Simulation summary

r²SCAN run on Ca3Nd2Ge4 (P21/c, #14) finished: EPC constant λ at a p-type doping level of 0.05 holes/atom (r2SCAN) = 0.346, r2SCAN logarithmically averaged phonon energy ħω_log at a doping of 0.05 holes per atom = 13.0 meV, Tc (anisotropic, r2SCAN, 0.05 holes/atom) = 0.2 K, superconducting critical temperature Tc at a hole concentration of 0.05 per atom in r2SCAN = 0.2 K
r²SCAN+U run on ZnCoFe4O8 (R3m, #160) finished: net magnetization = 0.93 Bohr magnetons per atom [measured: Co0.5Zn0.5Fe2O4 (alloy, Fd-3m): saturation moment per atom 0.8286 μB (nanostructure, 4 K, VSM to 10 T)]